First-principles data

Sn2Ge2Se5S3, sheet
functional: HSE06@PBE
remark: doubtful
ionization potential (IP): 6.4 eV

chalcopyrite silver indium telluride(110) surface, 9.0 Å film
functional: AM05
ionization potential (IP): 5.0 eV

MnP, (100) film, about 8 Å thick, with B for the outermost P
functional: LDA
density of electronic states g(E) within roughly 0.2 eV on either side of the Fermi level: 0.690 states/eV per atom
near-E_F spin polarization: -35.49 %
max. atomic spin moment m_s: 2.328 μ_B

monoclinic FeCo4(100) surface in C2/m, No. 12, 3.6 Å film
functional: PBEsol
mean nearest-neighbour (NN) spacing: 2.363 angstrom
slab thickness between the outermost nuclei: 2.610 angstrom
shortest interatomic distance: 2.353 angstrom

monoclinic iridium ditelluride (IrTe2) in C2/m, No. 12
functional: PBEsol
a: 20.05 angstrom
lattice constant b: 4.036 angstrom
lattice constant c: 5.291 angstrom
ρ: 10.41 g cm⁻³
mean nearest-neighbour (NN) spacing: 2.636 angstrom
β (conventional cell): 90.73 °
experimental value: a = 19.945, b = 3.996, c = 5.313 Å (powder XRD, on the paper's own axes); IrTe2 (P-3m1): density = 10.3 g/cm³ (X-ray density)

trigonal Ag5Pb2O6 in P-31m, No. 162, Ag_Pb^0, 26-atom cell
functional: PBE
density of electronic states g(E) within roughly 0.4 eV on either side of the Fermi level: 0.195 states/eV per atom

orthorhombic TaTi3Si4 in Pmmm, No. 47, Sn_Si (site 2 of 2), 6.25% Sn
functional: LAK
density of electronic states g(E) within roughly 0.4 eV on either side of the Fermi level: 0.530 states/eV per atom

ZrN in P63/mmc, (10-10) surface, 8.2 Å film
functional: PBEsol
WF: 3.4 eV
experimental value: ZrN (Fm-3m): work function = 3.9 eV

orthorhombic Co9Cu in Amm2, No. 38
functional: PBE
E_form: 0.0 eV atom⁻¹

Hf2Au, (001) surface slab, about 12 Å thick
functional: PBEsol
density of electronic states g(E) within roughly 0.2 eV on either side of the Fermi level: 1.391 states/eV per atom

tetragonal titanium disulfide (TiS2) in I-42d, No. 122, (110) face, 5.7 Å film
functional: PET-OMat-S (machine-learned potential)
remark: doubtful: the cells may differ in a second way, such as a distortion that only some of them made, so their differences needn't come from the stated change
surface energy per unit area: 0.0 J/m2

Ge3Si3N8 in R3, C substituting for N (next to 3 Ge), 1 in 16
functional: PBEsol
total magnetization of the cell: 0.999 μ_B
max. atomic spin moment m_s: 0.365 μ_B